{"formula": "ordered In0.5Al0.5Sb", "sg": "P3m1, no. 156", "case": "under biaxial strain of -0.5% in the (0001) plane", "xc": "RPBE", "strain energy Es [meV atom⁻¹]": 0.509, "half-trace of the in-plane stress tensor (compression negative) [GPa]": -0.483}
{"formula": "TaIr2Ag", "sg": "Fm-3m, no. 225", "xc": "RPBE", "cell volume per atom [Å^3/atom]": 16.2}
{"formula": "Cr3MoO12", "sg": "I4mm, no. 107", "xc": "RPBE", "remark": "doubtful: it relaxed to a cell whose proportions differ from the given one's by over 8%", "calculated band gap [eV]": 0.00}
{"formula": "CoAl", "sg": "R-3m, no. 166", "case": "under biaxial strain of -0.5% in the (0001) plane", "xc": "DFT (PBE)", "remark": "doubtful", "electronic DOS in a window of about ±0.2 eV centered on the Fermi energy [states/eV per atom]": 0.863}
{"formula": "Li2TaNbO6", "sg": "R-3, no. 148", "xc": "DFT (PBEsol)", "harmonic average of the effective mass of holes over crystal directions [mₑ]": 1.843}
{"formula": "chalcopyrite CuAlS2", "sg": "I-42d", "case": "-1% uniaxial strain along [001]", "xc": "DFT-LDA", "cell volume per atom [Å^3/atom]": 17.7, "experiment": "unstrained CuAlS2 (I-42d): volume = 18.38 Å³/atom (diffraction)"}
{"formula": "TbCo6Si6", "sg": "P6/mmm", "xc": "DFT (PBE)", "a-axis length [Å]": 4.948, "lattice parameter c [Å]": 7.620}
{"formula": "CoPtGeSi", "sg": "Pm, no. 6", "xc": "DFT (PBE)", "electronic DOS in a window of about ±0.2 eV centered on the Fermi energy [states/eV per atom]": 0.229}
{"formula": "Cs2CoSiO4", "sg": "Cmc2_1, no. 36", "case": "FM", "xc": "PBE+U", "magnetization M [μB/atom]": 0.38}
{"formula": "Sr3ZrTi2O9", "sg": "P4/mmm, no. 123", "xc": "rigid-ion Morse (force field)", "G_Hill [GPa]": 101.4, "Young's modulus E in the Hill approximation [GPa]": 254.5, "elastic modulus C11 [GPa]": 313.6, "elastic modulus C12 [GPa]": 96.36, "elastic modulus C13 [GPa]": 105.4, "elastic modulus C33 [GPa]": 312.7}
{"formula": "KFeCr2O8", "sg": "C2/m", "case": "+1% biaxial strain in the (001) plane", "xc": "DFT (PBE)", "harmonic average of the effective mass of holes over crystal directions [mₑ]": 2.868, "largest single-site spin moment (m_max) [Bohr magnetons]": 3.887, "strain energy Es [meV atom⁻¹]": 0.608, "half-trace of the in-plane stress tensor (compression negative) [GPa]": 0.791}
{"formula": "ScGaAl2N4", "sg": "P-42m, no. 111", "case": "+1.6% (001) biaxial strain, out-of-plane dimension fixed", "xc": "PET-MAD-S 1.6 (machine-learned potential)", "strain energy Es [meV atom⁻¹]": 7.113, "half-trace of the in-plane stress tensor (compression negative) [GPa]": 5.940}
{"formula": "ordered Hf0.5Zr0.5", "sg": "P-6m2, no. 187", "case": "under biaxial strain of -4.5% in the (0001) plane", "xc": "DFT (PBEsol)", "electronic DOS in a window of about ±0.2 eV centered on the Fermi energy [states/eV per atom]": 1.036, "mean Fermi speed [10⁵ m/s]": 3.173, "strain energy Es [meV atom⁻¹]": 51.76, "half-trace of the in-plane stress tensor (compression negative) [GPa]": -8.172}
{"formula": "Ce2RuAlO6", "sg": "P4/mmm", "xc": "DFT (PBEsol)", "spin polarization near EF [%]": 81.98, "largest single-site spin moment (m_max) [Bohr magnetons]": 0.802}
{"formula": "Y2In3GaN6", "sg": "Cm, no. 8", "xc": "PET-MAD-S 1.6 (machine-learned potential)", "E_f [eV atom⁻¹]": -0.67}
{"formula": "Y2CuGa8", "sg": "P4/mmm, no. 123", "case": "uniaxial strain ∥ [100]: +1%", "xc": "DFT (PBEsol)", "electronic DOS in a window of about ±0.4 eV centered on the Fermi energy [states/eV per atom]": 0.374}